DFT results

Crystal, Space group, System, Method, Remark, Result, experimental value
Hf3ZrN4O2, No. 38, -, vdW-DF3-opt1, -, calculated minimum direct band gap 2.129 eV, -
NpGa6, No. 123, -, HLE17, -, "near-Fermi-level density of states (DOS, window half-width ≈ 0.4 eV) 0.643 states/eV per atom; largest local magnetic moment (spin contribution) 5.046 μ_B", -
CaYSe2, No. 166, -, DFT (r2SCAN), -, volume per atom 25 Å³/atom, -
Lu4CS3, No. 65, -, DFT (r2SCAN), -, "near-Fermi-level density of states (DOS, window half-width ≈ 0.2 eV) 0.241 states/eV per atom", -
Sr2Bi2O7, No. 12, -, DFT-PBEsol, -, calculated bandgap energy 0.9 eV, -
MoCr2Ge, No. 40, -, DFT (LDA), doubtful: it includes the strain energy of another functional's geometry, E_f -0.1 eV atom⁻¹, -
CrHfF6, No. 139, -, N12, doubtful, hole effective mass mh* harmonically averaged over directions 2.650 mₑ, -
Hf3VO8, No. 166, -, AM05, -, magnetic moment per atom 0.1 Bohr magnetons per atom, -
LaAlF6, No. 225, -2% uniaxial strain along [110], CHGNet 0.3.0 (machine-learned potential), -, ΔE vs. the undeformed cell 0.342 meV per atom; axial stress under uniaxial loading (tensile positive) -0.342 GPa, -
Ti3NbCu3, No. 160, -, SevenNet-0 (machine-learned potential), -, wavenumber of the lowest-lying optical phonon at the Brillouin zone centre (negative if imaginary) 38.98 cm^-1, -
VCrC, No. 162, on the lattice of VCrN, mBEEF, -, "near-Fermi-level density of states (DOS, window half-width ≈ 0.4 eV) 0.643 states/eV per atom", -
In2CS, No. 115, -, hybrid DFT (HSE06), -, calculated minimum direct band gap 1.169 eV; hole effective mass mh* harmonically averaged over directions 0.243 mₑ, -
Zr4NbC3N2, No. 166, -, DFT (r2SCAN), -, cell parameter a 3.267 Å; unit cell dimension c 39.94 Å; density 7.043 g/cm3; nearest-neighbor distance averaged over all atoms 2.300 Å, -
MnRhNiAl, No. 47, -, hybrid DFT (HSE06), doubtful: it includes the strain energy of another functional's geometry, E_f -0.8 eV atom⁻¹, -
AlInCr2O8, No. 164, -, SevenNet-l3i5 (machine-learned potential), -, volume per atom 15 Å³/atom, -
TiCo2Sn, No. 123, "+1% biaxial strain in the (001) plane, other dimensions held", DFT (r2SCAN), -, nearest-neighbor distance averaged over all atoms 2.634 Å; shortest Ti nearest-neighbour distance 2.602 Å; maximum distance from Ti to its first-shell neighbors 2.602 Å, -
K4HgP2, No. 166, -, DFT (LDA), -, effective mass of electrons 0.30 mₑ, -
In6As5Sb, No. 156, -, DFT (r2SCAN), -, polycrystalline shear modulus in the Voigt-Reuss-Hill approximation 26.34 GPa; Young's modulus E in the Hill approximation 68.05 GPa; c11 94.12 GPa; c12 38.07 GPa; c13 30.49 GPa; c33 103.6 GPa, -
NiNb2S4Se2, No. 12, -, HSE06+D3(BJ), -, "near-Fermi-level density of states (DOS, window half-width ≈ 0.2 eV) 0.140 states/eV per atom", -
silicon tetrachloride (SiCl4), No. 217, at 1.5 GPa, HSE06+D3, -, volume per atom 29 Å³/atom, -
Ga6NP4As, P3m1, -, GFN1-xTB (tight binding), -, polycrystalline shear modulus in the Voigt-Reuss-Hill approximation 35.29 GPa; Young's modulus E in the Hill approximation 90.44 GPa; c11 121.1 GPa; c12 50.18 GPa; c13 34.70 GPa; c33 138.9 GPa, -
CsNiO2, Cmcm, spins ferromagnetic, DFT-PBEsol, -, volume per atom 21 Å³/atom, -
TaW3S7Te, No. 156, -, DFT (LDA), -, "near-Fermi-level density of states (DOS, window half-width ≈ 0.4 eV) 0.204 states/eV per atom", -
BeAu2SiTeSe3, P1, -, DFT-PBEsol, -, volume per atom 23 Å³/atom, -
NaAgTa2N4, C2, C2 order, PET-OMAD-S (machine-learned potential), -, polycrystalline shear wave velocity 2.014 km/s; ΘD (elastic) 274.5 K, -
BNH2, No. 96, at 1.5 GPa, PET-MAD-S 1.6+D3(BJ) (machine-learned potential), without LO-TO splitting, highest Γ-point phonon frequency 3569 cm^-1, "BNH2 (P43212) at ambient pressure: highest zone-centre phonon 3442 cm⁻¹ (105 K, ATR infrared spectroscopy)"
GePbC, No. 119, -, hybrid DFT (HSE06), -, calculated bandgap energy 0.0 eV, -
Hf4CrC2Te, P-6m2, -, DFT (r2SCAN), doubtful, E_f -0.6 eV atom⁻¹, -
BaCu2TiS4, I222, at 4.5 GPa, GW (G0W0@HSE06), -, calculated bandgap energy 1.5 eV, -
Na2TlInCl4, Imma, on the lattice of Na2TlInBr4, hybrid DFT (HSE06), doubtful, hole effective mass mh* harmonically averaged over directions 2.140 mₑ, -
Pb2ZnSnTe4, P4/mmm, at 0.5 GPa, DFT (r2SCAN), -, volume per atom 31 Å³/atom, -
Co4Ni3Cu, No. 10, -2% uniaxial strain along [010], PBEsol+DMFT, -, calculated bandgap energy 0.0 eV, -